Computed values

DFT (PBEsol) run on InAlS₃ (indium aluminum sulfide) (space group R3c), uniaxially strained by -4.5% along [0001] finished: mean atomic volume = 18.8 A^3/atom
LAK run on beta-CoGa, +2% isotropic strain within the (111) plane finished: mean atomic volume = 12.3 A^3/atom; vs experiment: unstrained CoGa (Pm-3m): volume 11.92 Å³/atom (diffraction)
r²SCAN+SOC run on BaSr3Mg2Sb2As2 (space group Cm) finished: mean atomic volume = 32.7 A^3/atom
PBE0-1/3+SOC run on ordered PbSnSe₀.₅S₀.₅Te (space group Pm) finished: mean atomic volume = 31.1 A^3/atom
r2SCAN meta-GGA run on scheelite-type CaMoO₄ (space group I4₁/a), uniaxially strained by -1% along [001] finished: mean atomic volume = 12.9 A^3/atom; vs experiment: unstrained CaMoO4 (I41/a): volume 12.98 Å³/atom (diffraction)
HSE06 hybrid DFT run on ordered PbSe₀.₅Te₀.₅ (space group R3̄m) finished: mean atomic volume = 31.9 A^3/atom
PET-OMAD-S (machine-learned potential) run on Hg₇SeTe₆ (space group R3m) finished: mean atomic volume = 33.8 A^3/atom
HSE12s+SOC run on Al₂Ga₅P₃Sb₄ (space group R3m) finished: mean atomic volume = 25.1 A^3/atom
SOGGA run on stannite CdCu₂Se₄Sn (space group I4̄2m), uniaxially strained by +4.5% along [001] finished: mean atomic volume = 24.0 A^3/atom; vs experiment: unstrained CdCu2Se4Sn (I-42m): volume 24.26 Å³/atom (diffraction)
revTPSS run on Mg4SnSb (space group P4/mmm) finished: mean atomic volume = 26.2 A^3/atom
r2SCAN meta-GGA run on MgPb₅SSe₅ (space group P2/m), +4.5% isotropic strain within the (001) plane finished: mean atomic volume = 28.8 A^3/atom
DFT-LDA run on Al₂Se₄Te (space group I4/m), under 1 GPa pressure finished: mean atomic volume = 23.5 A^3/atom
MEAM (force field) run on L12 Ni₃Ti (space group Pm3̄m) finished: mean atomic volume = 11.6 A^3/atom; vs experiment: Ni3Ti (P63/mmc): volume 11.67 Å³/atom (diffraction)
PET-MAD-S 1.6 (machine-learned potential) run on ScIn2GaN4 (space group C2/m), -1.5% biaxial strain in the (010) plane finished: mean atomic volume = 11.2 A^3/atom
r²SCAN+rVV10+SOC run on Zn4SSe3 (space group I-42m), -1% uniaxial strain along [001] finished: mean atomic volume = 21.6 A^3/atom
DFT-LDA run on rucklidgeite (Bi₂PbTe₄) (space group R3̄m) finished: mean atomic volume = 32.9 A^3/atom
SG4 run on intermetallic VIrCo (space group P6₃/mmc), -1.5% isotropic strain within the (0001) plane finished: mean atomic volume = 11.9 A^3/atom
DFT (PBEsol) run on BeMn₃Te₄ (beryllium manganese telluride) (space group P3m1) (remark: not the ground state) finished: mean atomic volume = 28.1 A^3/atom
r2SCAN meta-GGA run on intermetallic RuCo₂Ni₂ (space group R3̄m) finished: mean atomic volume = 11.4 A^3/atom
optPBE-vdW run on NO₂ (space group P1̄), under 4 GPa pressure finished: mean atomic volume = 11.1 A^3/atom; vs experiment: NO2 (P21/c) at ambient pressure: volume 13.54 Å³/atom (228 K, diffraction)
HSE06 hybrid DFT run on Rb2AgInF6 (space group Fm-3m) finished: mean atomic volume = 18.3 A^3/atom
DFT-LDA run on η-N₂Ti₃, under 20 GPa pressure finished: mean atomic volume = 9.9 A^3/atom
SevenNet-0 (machine-learned potential) run on ScAuO2 (space group R-3m) finished: mean atomic volume = 14.3 A^3/atom
r2SCAN meta-GGA run on LaCuAgGe₂ (lanthanum copper silver germanide) (space group I4̄m2) finished: mean atomic volume = 19.6 A^3/atom